First-principles data

At the optB88-vdW level, calcium pyrovanadate [C2/m] shows a calculated E_g (direct) of 3.320 eV. Experimentally, Ca2V2O7 (P-1) has a band gap of 2.67 eV (powder, UV-visible absorption edge).